DFT results

ZrVMn in Imma was studied in PBEsol, where its enthalpy of formation equals -0.2 eV per atom.

Within r²SCAN, CuS in P42/mmc (+3% uniaxial strain along [110]) is found to have an average strain perpendicular to the loading direction of -1.528 %.

Within PBE, ordered In0.375Ga0.5Al0.125As in Pm, #6 (-2% biaxial strain in the (001) plane) is found to have a length of lattice vector a of 5.775 Å, a cell length b of 4.093 Å, a cell length c of 17.02 Å, a density ρ of 5.159 g/cm³, an average nearest-neighbour interatomic distance of 2.513 Å and a shortest In–neighbor distance in the first coordination shell of 2.601 Å.

Ni3MnF8 in P2/m, #10 (-2.4% biaxial strain in the (001) plane) was studied in PBEsol, where its length of lattice vector a equals 4.573 Å, its cell length b equals 3.016 Å, its cell length c equals 9.681 Å, its density ρ equals 4.763 g/cm³, its average nearest-neighbour interatomic distance equals 1.995 Å and its shortest F–neighbor distance in the first coordination shell equals 1.983 Å.

In5BSbPAs4 in Pm, #6 was studied in LDA (remark: doubtful: it includes the strain energy of another functional's geometry), where its enthalpy of formation equals 0.1 eV per atom.

Within PBEsol, PbSnSTe in R3m (-1.5% biaxial strain in the (0001) plane) is found to have an E_strain of 2.978 meV per atom and a mean biaxial stress (tension positive) of -1.141 GPa.

AlGa2N3 in Cm, #8 (-4.5% biaxial strain in the (100) plane) was studied in PBE, where its mh* (harmonic average over directions) equals 0.568 m0, its E_strain equals 52.91 meV per atom and its mean biaxial stress (tension positive) equals -17.14 GPa.

Within LDA, omeiite (OsAs2) in Pnnm (+1% biaxial strain in the (010) plane) is found to have a volume of 17 Å³/atom. Experimentally, unstrained OsAs2 (Pnnm) has a volume of 16.82 Å³/atom (diffraction).

NbP in I41md (-3% biaxial strain in the (100) plane) was studied in PBE, where its lowest zone-center optical phonon frequency (negative if imaginary) equals 185.0 cm-1.

HfSSe in P-3m1 was studied in optB88-vdW, where its polycrystalline shear modulus in the Voigt-Reuss-Hill approximation equals 24.65 GPa, its aggregate Young's modulus Y (VRH) equals 60.50 GPa, its elastic stiffness c11 equals 130.3 GPa, its elastic stiffness c12 equals 26.06 GPa and its elastic stiffness c13 equals 9.78 GPa.

Ru6MoNb in P4/mmm, #123 was studied in r²SCAN, where its enthalpy of formation equals -0.1 eV per atom.

Within PBEsol, tin(II) oxide in Fm-3m, #225 is found to have a volume of 16 Å³/atom. In the lab, SnO (P4/nmm) shows a volume of 18.13 Å³/atom (296 K, diffraction).

Within SevenNet-l3i5 (machine-learned potential), BaPbHf2O6 in P4/mmm is found to have a lowest zone-center optical phonon frequency (negative if imaginary) of -79.83 cm-1.

Within LDA, rock-salt SnTe in Fm-3m (+1.6% uniaxial strain along [110]) is found to have a calculated band gap of 0.0 eV. In experiments on unstrained SnTe (rock-salt, Fm-3m), the band gap is 0.3 eV (0 K, direct).

CaOsS3 in I4/mcm was studied in PBE, where its enthalpy of formation equals -0.7 eV per atom.

Within PET-MAD-S 1.6 (machine-learned potential), Ag5Mg3Y2 in Amm2, #38 is found to have a volume of 22 Å³/atom.

Within optB88-vdW, Ni6Pd3Fe2Mn in Pmm2, #25 (+0.8% biaxial strain in the (001) plane) is found to have a density of states N(E) averaged over approximately EF ± 0.4 eV of 0.862 states/eV per atom, a spin polarisation near the Fermi level of -43.97 % and a largest local magnetic moment (spin contribution) of 3.482 μB.

Within r²SCAN, ordered Ta0.75Nb0.25C in C2/m, #12 (-0.5% uniaxial strain along [001]) is found to have a density of states N(E) averaged over approximately EF ± 0.2 eV of 0.322 states/eV per atom, an E_strain of 0.450 meV per atom and a uniaxial stress (tension positive) of -2.565 GPa.

tungsten mononitride in F-43m, #216 was studied in PBEsol, where its density of states N(E) averaged over approximately EF ± 0.2 eV equals 0.902 states/eV per atom, its mean magnitude of the group velocity on the Fermi surface equals 4.898 10⁵ m/s and its ΔE relative to the WC-type structure equals 360.8 meV per atom.

Ga2O2Se in I4/mmm, #139 was studied in WC, where its density of states N(E) averaged over approximately EF ± 0.2 eV equals 0.188 states/eV per atom.

SnTiMg2O6 in R3, #146 was studied in MACE-MPA-0 (machine-learned potential), where its elastic stiffness c44 equals 65.98 GPa, its Voigt-Reuss-Hill Poisson ratio ν_VRH equals 0.289, its longitudinal sound velocity vl (polycrystalline) equals 7.420 km s⁻¹, its transverse wave speed cT in a polycrystalline solid equals 4.042 km s⁻¹ and its elastic Debye temperature θD equals 599.7 K.

AlScGa4N6 in Cm, #8 (-2.4% uniaxial strain along [001]) was studied in r²SCAN, where its longest Al–X distance (X = first-shell neighbor) equals 1.926 Å and its average strain perpendicular to the loading direction equals 0.717 %.

LiC in P63/mmc was studied in PBE, where its density of states N(E) averaged over approximately EF ± 0.2 eV equals 0.447 states/eV per atom.

Within PBE, CoW7 in Cmmm, #65 (remark: doubtful: it includes the strain energy of another functional's geometry) is found to have an enthalpy of formation of 0.1 eV per atom.

SnSi3S8 in C2 (+3.6% shear strain between [010] and [001]) was studied in HSE06, where its calculated direct band gap equals 3.342 eV.

Within PBE, Sn3HfO8 in Pmmm, #47 (at 1.5 GPa) (remark: doubtful) is found to have a mh* (harmonic average over directions) of 1.780 m0.

Within PET-MAD-S 1.6 (machine-learned potential), ordered GaP0.25As0.75 in Amm2, #38 is found to have a polycrystalline shear modulus in the Voigt-Reuss-Hill approximation of 42.31 GPa, an aggregate Young's modulus Y (VRH) of 104.6 GPa, a Voigt-Reuss-Hill Poisson ratio ν_VRH of 0.236, a hardness (Vickers, empirical estimate) of 6.389 GPa, a longitudinal sound velocity vl (polycrystalline) of 4.942 km s⁻¹ and a transverse wave speed cT in a polycrystalline solid of 2.906 km s⁻¹.

A freestanding sheet of Al2BN3 was studied in PBE, where its conduction band minimum below the vacuum level equals 2.1 eV.

Within SevenNet-0 (machine-learned potential), B2NP in P3m1, #156 is found to have a volume of 9 Å³/atom.

Within revPBE+D3(BJ), PbSn3Ga4 in I-42m, #121 (remark: doubtful) is found to have a density of states N(E) averaged over approximately EF ± 0.2 eV of 0.490 states/eV per atom.

Within PBEsol, L12 Ag3Au in Pm-3m is found to have a density ρ of 12.97 g/cm³, an average nearest-neighbour interatomic distance of 2.867 Å, a length of lattice vector a of 4.055 Å and a mean Au-site bond distance (CN = 12) of 2.867 Å.

Na2PtH6 in Fm-3m was studied in PBEsol, where its polycrystalline shear modulus in the Voigt-Reuss-Hill approximation equals 16.55 GPa, its aggregate Young's modulus Y (VRH) equals 40.66 GPa, its elastic stiffness c11 equals 44.63 GPa, its elastic stiffness c12 equals 15.10 GPa and its elastic stiffness c44 equals 17.86 GPa.